GFN1-xTB (tight binding) run on PbSi7C8 (P3m1), at 4 GPa finished: volume = 11.7 Å³/atom
DFT (PBEsol) run on Hg2SbI (P-6m2), at 0.5 GPa finished: volume = 28.7 Å³/atom
WC run on ordered Ge0.5Si0.5P (Cm), biaxially strained by +3% in the (010) plane finished: density of states within about 0.2 eV of the Fermi level = 0.204 states/eV per atom, mean Fermi velocity = 12.41 10⁵ m/s
DFT-LDA run on ordered Mg0.375Zn0.625S (Pm), biaxially strained by -2% in the (100) plane finished: volume = 19.4 Å³/atom
GW (G₀W₀@PBE) run on MgZnAsI (P3m1) finished: calculated smallest direct gap = 1.423 eV
DFT (PBE) run on ordered Ba0.5Sr0.5Hf0.5Ti0.5O3 (Pmmm), under uniaxial strain of +1.5% in the [001] direction finished: longest distance from Ti to its first shell of neighbours = 2.048 Å, mean transverse strain = -0.353 %
DFT (PBE) run on ordered InTe0.75S0.25 (Cmmm) finished: longest distance from In to its first shell of neighbours = 3.683 Å
SevenNet-l3i5 (machine-learned potential) run on MnAl (Pm-3m) (remark: without LO-TO splitting) finished: top optical phonon = 305 cm-1
DFT (PBE) run on Pt3NiGeSi3 (Pm) finished: calculated band gap = 0.00 eV
PET-OMat-S (machine-learned potential) run on ScGaAl2N4 (P4/mmm) (remark: without LO-TO splitting) finished: top optical phonon = 747 cm-1
DFT (PBEsol) run on Co3Sn2S2 (R-3m) finished: density of states within about 0.2 eV of the Fermi level = 0.482 states/eV per atom, spin polarisation near the Fermi level = 40.31 %, largest spin moment on one atom = 0.325 μB; vs measured: ordered moment 0.28 μB (rhombohedral shandite, single crystal, for Co, 8 K, elastic neutron scattering)
MACE-MPA-0 (machine-learned potential) run on half-Heusler TiCoSb (F-43m), at 6 GPa finished: volume = 16.4 Å³/atom
r2SCAN meta-GGA run on CaB2PtO6 (R-3) (remark: doubtful: it includes the strain energy of another functional's geometry) finished: energy of formation = -2.21 eV/atom
MACE-MPA-0 (machine-learned potential) run on ScTaO4 (Cmmm), biaxially strained by -1.2% in the (001) plane finished: energy relative to the unstrained cell = 3.893 meV/atom, mean in-plane stress, positive in tension = -4.344 GPa
r2SCAN meta-GGA run on Ba2ZnTeO6 (Fm-3m) finished: volume = 13.5 Å³/atom
DFT-LDA run on Pb3SSe2 (C2/m) finished: volume = 26.2 Å³/atom